Computed values

We ran DFT (PBEsol) on hexagonal BaBr2 in P-62m (+3% uniaxial strain along [1-100]) and found that its volume is 33 Å³/atom. Experiment gives unstrained BaBr2 (Pnma) a volume of 33.90 Å³/atom (diffraction).
We ran hybrid DFT (HSE06) on Zn6Te5Se in Cm and found that its mass density is 5.480 g/cm^3, its average nearest-neighbour interatomic distance is 2.596 Å, its a is 21.23 Å, its b-axis length is 4.293 Å, its lattice parameter c is 7.424 Å and its cell angle beta (conventional cell) is 96.65 deg.
We ran rev-vdW-DF2 on Hg3 Se1 Te3 Zn1 in Pmm2, no. 25 (+1.6% equibiaxial strain in (001)) and found that its energy difference ΔE with respect to the unstrained lattice is 1.918 meV per atom and its mean biaxial stress (tension positive) is 0.512 GPa.
We ran r2SCAN-L on Ru1 Sn1 in Pm-3m, no. 221 and found that its volume is 17 Å³/atom.